LDA run on Li7Pt2 in P-31m finished: average volume per atom = 14 Å³ per atom
r2SCAN run on In4GaAs3Bi2 in Imm2 finished: average volume per atom = 25 Å³ per atom
LDA run on rock-salt mercuric oxide finished: average volume per atom = 14 Å³ per atom; vs experiment: HgO (Imm2): volume 16.13 Å³/atom (diffraction)
PBEsol run on Pd5YSe in P4/mmm, -1.5% uniaxial strain along [001] finished: average volume per atom = 17 Å³ per atom
PET-MAD-S 1.6 (machine-learned potential) run on SrB2S4 in I4/m finished: average volume per atom = 20 Å³ per atom; vs experiment: SrB2S4 (R-3): volume 21.93 Å³/atom (diffraction)
rev-vdW-DF2 run on WSeS in Imm2 finished: average volume per atom = 19 Å³ per atom
HSE06 run on CuCo3Nb2 in R-3m, +2% biaxial strain in the (10-10) plane finished: average volume per atom = 13 Å³ per atom
SevenNet-0 (machine-learned potential) run on In2PdBr4Cl2 in I4/mmm, -1% uniaxial strain along [001] finished: average volume per atom = 30 Å³ per atom
BLYP run on Bi2Zn2KCs in P-3m1 finished: average volume per atom = 39 Å³ per atom
PBEsol run on AuGe4P2 in C2/m finished: average volume per atom = 19 Å³ per atom
LDA run on tetragonal TlInTe2 in I4/mcm finished: average volume per atom = 31 Å³ per atom; vs experiment: volume 32.28 Å³/atom (diffraction)
r2SCAN run on Cd3Sn2S3Se2 in Imm2 finished: average volume per atom = 30 Å³ per atom
MACE-MPA-0 (machine-learned potential) run on Cr3Ti2Hf2N7 in R3m, at 3 GPa finished: average volume per atom = 10 Å³ per atom
PBEsol run on Ti2SrCaO6 in P4/mmm finished: average volume per atom = 12 Å³ per atom
r²SCAN+rVV10 run on Ir2O2BrCl3 in C2 finished: average volume per atom = 19 Å³ per atom
PBEsol run on Sn2CuNi4Sb in I4/mmm finished: average volume per atom = 16 Å³ per atom
r²SCAN+rVV10 run on Pb4S3Se in Pmm2 finished: average volume per atom = 27 Å³ per atom
PBEsol run on PdPtBa2Ge4 in Amm2 finished: average volume per atom = 23 Å³ per atom
r2SCAN run on MoO2 (molybdenum dioxide) in Fm-3m finished: average volume per atom = 10 Å³ per atom; vs experiment: MoO2 (P21/c): volume 10.96 Å³/atom (diffraction)
HSE06+D3 run on C22H14N2 in P21/c, at 1 GPa finished: average volume per atom = 9 Å³ per atom; vs experiment: C22H14N2 (P21/c) at ambient pressure: volume 9.59 Å³/atom (293 K, diffraction)
PET-OMat-S (machine-learned potential) run on Ti3Pd5 in P4/mmm, at 20 GPa finished: average volume per atom = 14 Å³ per atom
r2SCAN run on V5RhZn2 in P-4m2 finished: average volume per atom = 13 Å³ per atom
PBEsol run on PtVNb2 in P42/mmc, spins alternating (110) planes finished: average volume per atom = 16 Å³ per atom
r2SCAN run on Al5As4Sb in I-4 finished: average volume per atom = 24 Å³ per atom
PBEsol run on Ba5SrLa2In8 in I4/mmm, -1% biaxial strain in the (100) plane finished: average volume per atom = 34 Å³ per atom
r2SCAN run on RhAsS in Pmn21 finished: average volume per atom = 17 Å³ per atom
PBEsol run on Tl3Bi3Te5Se in Cm finished: average volume per atom = 33 Å³ per atom
SevenNet-l3i5 (machine-learned potential) run on HfZrTi2Si8 in Pm, +1.6% biaxial strain in the (100) plane finished: average volume per atom = 16 Å³ per atom
MACE-MPA-0 (machine-learned potential) run on HfAu8 in I4/mmm finished: average volume per atom = 18 Å³ per atom
SevenNet-0 (machine-learned potential) run on zinc silicate phase II finished: average volume per atom = 12 Å³ per atom; vs experiment: Zn2SiO4 (R-3): volume 12.42 Å³/atom (diffraction)
rVV10 run on C6H4F8N2O6 in P-1, -1.5% uniaxial strain along [100] finished: average volume per atom = 10 Å³ per atom; vs experiment: unstrained C6H4F8N2O6 (P-1): volume 11.69 Å³/atom (293 K, diffraction)
PET-MAD-S 1.6 (machine-learned potential) run on SnAuSb in P4222 finished: average volume per atom = 26 Å³ per atom